* Y-Ir-Co compound Y2Ir2Co (Immm): PBEsol+SOC net magnetic moment μ 0.22 μB/atom
* NaLiRaSnSe4 (I-4), ε_biax = -2.4% in the (001) plane: DD-r2SCANH calculated energy gap 3.55 eV
* CdPI (Cmcm): rVV10 density 4.714 g cm⁻³, avg. NN distance r_NN 2.592 Å, unit-cell parameter a 4.306 Å, length of lattice vector b 22.27 Å, unit cell dimension c 3.970 Å, average distance from the P site to its 4 nearest neighbors 2.472 Å
* SnSi4Ge4C (Cm), ε_biax = +2.25% in the (100) plane: r2SCAN+SOC elastic strain energy 11.64 meV per atom, average in-plane stress (σ_xx + σ_yy)/2 (tensile > 0) 4.031 GPa
* magnesium scandium tin nitride MgSc2SnN4 (Pmm2): DFT-PBEsol polycrystalline shear wave velocity 3.827 km s⁻¹, θ_D from the mean sound velocity 539.5 K
* gold niobium telluride Au3NbTe4 (P-42m): MACE-MPA-0 (machine-learned potential) volume per atom 30.9 Å³/atom
* Co5NiGe4 (Pm): SevenNet-l3i5 (machine-learned potential) volume per atom 13.0 Å³/atom
* Li2GeI4 (I4/mmm): rev-vdW-DF2 softest optical mode frequency at q = 0 (negative if unstable) -153.0 cm⁻¹
* strontium tin nickel fluoride SrSn2NiF8 (P2/m): PBEsol+DMFT largest paramagnetic-state d-shell local moment at long times 1.933 μ_B, instantaneous d-shell moment (maximum over sites) 1.950 μ_B
* Mg2Cd5STe6 (Cm), uniaxial strain ε = +1% along [010]: DFT-PBEsol directionally averaged hole effective mass (harmonic mean) 0.426 mₑ, elastic strain energy 0.357 meV per atom, applied uniaxial stress (σ > 0 for tension) 0.394 GPa
* perovskite bismuth indate (Pna2_1), ε_biax = +1.5% in the (100) plane: PET-MAD-S 1.6 (machine-learned potential) volume per atom 14.4 Å³/atom [experiment: unstrained BiInO3 (Pna21): volume = 13.99 Å³/atom (diffraction)]
* V-Ni-Bi compound VNiBi (P6_3/mmc): DFT-HSE06 (remark: not the ground state) net magnetic moment μ 0.99 μB/atom
* V2TiReS8 (Pm): rVV10 enthalpy of formation -0.99 eV per atom
* Al5Sb3Te3 (Pmm2), ε_biax = +1.5% in the (001) plane: DFT-PBEsol volume per atom 30.8 Å³/atom
* RbCuC2 (P42/mmc): BEEF-vdW enthalpy of formation 0.12 eV per atom
* Mg2MnIBr5 (Cm), spins alternating (110) planes: r2SCAN+rVV10 volume per atom 28.0 Å³/atom
* TiSnSe4O12 (P-1): sX-LDA calculated energy gap 4.03 eV
* ZrTaAg8 (Cmmm): MACE-MPA-0 (machine-learned potential) volume per atom 18.3 Å³/atom
* tantalum tungsten molybdenum nitride TaW4MoN6 (P3m1): r2SCAN-L DOS within ~0.4 eV of E_F 0.681 states/eV per atom
* Li2Al2SiS6 (Cc): SevenNet-0 (machine-learned potential) softest optical mode frequency at q = 0 (negative if unstable) 54.94 cm⁻¹
* Np-Al-Ga compound NpAlGa (P6/mmm), ε_biax = +3.6% in the (0001) plane: TM net magnetic moment μ 1.25 μB/atom
* C12Cl8N4S2 (C2/m), under 1 GPa: rVV10 volume per atom 15.6 Å³/atom
* BaSrCaFeO6 (I-4m2): DFT-HSE06 maximum local spin moment 2.629 μ_B
* C6H2Cl2O4 (P21/c): HSE06+D3 smallest first-neighbour distance of carbon 1.225 Å, maximum first-shell C–neighbour separation r_max 1.504 Å